Calculated properties

| Compound | Space group | expt. | Theory | Result |
|---|---|---|---|---|
| SrMg3GeN4 | No. 8 | - | r2SCAN meta-GGA | atomic volume 13 A^3/atom |
| LiOsIr2 | No. 44 | - | r2SCAN meta-GGA | net magnetic moment μ 0.0 μ_B/atom |
| Hf3Bi2Sb | No. 63 | - | optB86b-vdW | atomic volume 24 A^3/atom |
| InTeSe | No. 14 | - | G0W0 with the Wannier-Mott model (from r2SCAN) | G0W0-BSE energy of the first direct exciton 1.46 eV |
| SrBiMn2O6 | I4mm | - | r2SCAN meta-GGA | net magnetic moment μ 0.7 μ_B/atom |
| LiTlHPO3 | No. 5 | volume = 13.84 Å³/atom (diffraction) | HSE06+D3 | atomic volume 13 A^3/atom |
| Hf3Ge2 | No. 127 | - | r2SCAN meta-GGA | atomic volume 19 A^3/atom |
| TiMnFe4 | No. 164 | - | r2SCAN meta-GGA | formation energy from the elements 0.0 eV/atom |
| CaVSiO5 | No. 14 | - | r2SCAN+U | mass density 3.66 g/cc; decomposition energy ΔE_d (compound minus competing phases) -7 meV/atom |
| GdZnAlGe2 | No. 156 | - | DFT (PBEsol) | G 38 GPa; E-modulus 97 GPa |
| CuAu2VTe4 | No. 111 | - | r2SCAN+rVV10 | formation energy from the elements -0.2 eV/atom |
| Li4BeF6 | No. 2 | - | HSE06 hybrid DFT | calculated electronic band gap 10.0 eV |